First-principles data

Formula	Space group	Case	experiment	Method	Result
LuTaO4 (lutetium tantalate)	P21	-	LuTaO4 (phase not stated): density 9.75 g/cm³	DFT-r2SCAN	volumetric mass density 10.38 g/cm3; energy relative to competing phases 59 meV atom⁻¹; cohesive energy of the solid 7.41 eV/atom
Al(IO3)3 (aluminum iodate)	P63	-	-	DFT-r2SCAN	magnetic moment 0.00 Bohr magnetons per atom
VCoBa3LiO8	P3m1	-	-	DFT-r2SCAN	magnetic moment 0.00 Bohr magnetons per atom
HgCsBO3	C2/c	-	-	DFT-HSE06	calculated band gap 3.55 eV
strontium lead hafnium oxide SrPbHf2O6	Pmn21	-	-	DFT-PBE	E_form -2.92 eV/atom
La2CdAl3 intermetallic	Pmm2	-	-	DFT-r2SCAN	atomic volume 24.9 Å³/atom
As2Te2Se	Cm	-	-	DFT-r2SCAN	E_form -0.01 eV/atom
gadolinium manganese iron carbide Gd2MnFeC4	Amm2	double counting: fixed, kelvin: 600	-	PBEsol+DMFT at 600 K with a fixed double counting, paramagnetic	DMFT gap in the paramagnetic phase 0.0 eV; local magnetic moment at long times in dynamical mean-field theory 2.0 μB; DMFT instantaneous local magnetic moment 2.65 μB
AcHCl2	P63/mmc	-	-	rev-vdW-DF2	volumetric mass density 5.04 g/cm3; energy relative to competing phases 21 meV atom⁻¹
BaIn2O2S2	P-3m1	-	-	DFT-r2SCAN	volumetric mass density 4.27 g/cm3; cohesive energy of the solid 4.24 eV/atom
SrPtSn3 intermetallic	I4mm	-	-	DFT-PBE	volumetric mass density 7.86 g/cm3; energy relative to competing phases -19 meV atom⁻¹; cohesive energy of the solid 3.93 eV/atom; density of states at the Fermi level 0.36 per eV per atom
cobalt vanadium oxide Co3VO6	R3	-	-	r2SCAN+U	magnetic moment 0.00 Bohr magnetons per atom
ZrLaPN4	Cmcm	-	-	r2SCAN+rVV10	magnetic moment 0.00 Bohr magnetons per atom
rubidium potassium aluminum fluoride Rb2KAlF6	Fm-3m	-	-	DFT-r2SCAN	centre of gravity of the occupied Rb p-orbital PDOS -7.10 eV; energy gap from the top of the Rb p band up to the bottom of the F p band 4.22 eV
HgBF4	C2	-	-	DFT-r2SCAN	E_form -2.51 eV/atom
actinium cobalt germanide AcCo2Ge2	I4/mmm	-	-	DFT-r2SCAN	E_form -0.47 eV/atom
ruthenium manganese germanide Ru2MnGe	Cmcm	-	-	DFT-r2SCAN	atomic volume 13.4 Å³/atom
potassium hafnium nitride KHf2N3	I4/mmm	-	-	DFT-r2SCAN	atomic volume 15.3 Å³/atom
AlOCl (aluminium oxychloride)	Pmmn	-	density 2.6 g/cm³ (powder, X-ray density, X-ray diffraction)	optB86b-vdW	volumetric mass density 2.90 g/cm3; energy relative to competing phases 4 meV atom⁻¹
PdPb	Pm-3m	-	-	DFT-r2SCAN	atomic volume 20.6 Å³/atom
FeO2 (iron dioxide)	R3	-	-	DFT-r2SCAN	largest atomic magnetic moment 3.63 μB; Js 0.00 T; E(lowest non-FM order) − E(FM) -108 meV per magnetic atom
sodium iron gold oxide NaFe4Au3O12	Cc	-	-	DFT-r2SCAN	atomic volume 10.5 Å³/atom
Gd4Bi3 intermetallic	I-43d	-	-	r2SCAN+rVV10	largest atomic magnetic moment 7.41 μB; Js 1.72 T; modulus of the electron spin polarization P(EF) 100 %; E(lowest non-FM order) − E(FM) 97 meV per magnetic atom
CoFe3O6	Cm	-	-	r2SCAN+U	atomic volume 10.9 Å³/atom
NaLi5P2	R-3m	-	-	LAK	magnetic moment 0.00 Bohr magnetons per atom
Al3CrO8H4	Pm	-	-	r2SCAN+rVV10	E_form -2.38 eV/atom
lanthanum silver selenide LaAgSe2	Amm2	-	-	HSEsol	E_form -1.38 eV/atom
Eu2SiO4	P21	-	Eu2SiO4 (P21/c): band gap 2.5 eV (295 K, optical absorption edge)	DFT-PBE	calculated band gap 0.13 eV
silver magnesium fluoride Ag2MgF6	P21/c	-	-	DFT-r2SCAN	atomic volume 13.4 Å³/atom
lanthanum gold silicide LaAuSi	Pmmm	-	-	DFT-r2SCAN	calculated band gap 0.00 eV
ThI3Cl	P41	-	-	r2SCAN+rVV10	atomic volume 36.0 Å³/atom
AgBi2O2Cl3	P4/nmm	-	-	r2SCAN+rVV10	magnetic moment 0.00 Bohr magnetons per atom